1. monoclinic LaNiAl (space group C2/m): r2SCAN meta-GGA ρ(300 K) 43 micro-ohm cm
2. perovskite GdScO₃, -1% uniaxial strain parallel to [001]: rigid-ion Morse (force field) (remark: without LO-TO splitting) maximum zone-center phonon frequency (no LO-TO splitting) 736 cm⁻¹ [lab value: unstrained GdScO3 (Pnma): highest zone-centre phonon 669 cm⁻¹ (single crystal, polarized Raman scattering at room temperature)]